[DFT-PBEsol] W₂IrPt in #10, 4/4 superlattice: density of states within about 0.4 eV of the Fermi level = 0.553 states/eV per atom
[DFT-r2SCAN] IrPtSi₂ in #26, 3/3 superlattice: theoretical band gap = 0.00 eV
[DFT-r2SCAN] MgIrRuCoC in #25, 4/4 superlattice: density of states within about 0.4 eV of the Fermi level = 0.679 states/eV per atom
[MACE-MPA-0 (machine-learned potential)] Hf₄C₂TeSe in #160, 2/2 superlattice: volume = 16.6 Å³/atom
[MS2] NaPoS₂ in #141: theoretical band gap = 0.00 eV
[DFT-r2SCAN] La₂CoPdGe₄Si₂ in #99, 1/1 superlattice: energy of formation = -0.64 eV/atom
[DFT-PBEsol] RbEuO₂ in #166: lattice constant a = 3.548 Å, lattice constant c = 19.32 Å, density = 6.373 g/cm³, mean distance to the nearest neighbour = 2.491 Å, mean distance from Rb to its 6 nearest neighbours = 2.908 Å; vs measured: a = 3.572, c = 19.53 Å (diffraction)
[WC] Zr₄CoRh in #123, 1/1 superlattice: net moment = 0.10 μB/atom
[DFT-PBEsol] K2ZrTiO6 in P2/m, 2 + 2 superlattice: volume = 13.2 Å³/atom
[PET-MAD-S 1.6 (machine-learned potential)] Sr2Mg4CuAu in C2/m, 2 + 2 superlattice: bulk modulus = 35 GPa
[MACE-MPA-0 (machine-learned potential)] V6GaIr in F4132, 2 + 2 superlattice: volume = 13.5 Å³/atom
[rev-vdW-DF2] PdGa in #221: density of states within about 0.4 eV of the Fermi level = 0.350 states/eV per atom, shear modulus (Hill average) = 24.67 GPa, Young's modulus (Hill average) = 69.89 GPa, elastic constant C11 = 156.3 GPa, elastic constant C12 = 131.1 GPa, elastic constant C44 = 38.58 GPa
[vdW-DF] VZnAlGa in I-4m2, 1 + 1 superlattice: density of states within about 0.4 eV of the Fermi level = 0.600 states/eV per atom
[rev-vdW-DF2] HfZrTi₂Te₈ in #10, 1/1 superlattice (remark: doubtful: the k-mesh, or the interpolation on it, may be too coarse): density of states within about 0.4 eV of the Fermi level = 0.454 states/eV per atom
[DFT-PBEsol] CsRbBr₂Cl₄ in #166, 2/2 superlattice: energy of formation = -1.19 eV/atom
[WC] NbRu₃ in #194: density of states within about 0.4 eV of the Fermi level = 1.181 states/eV per atom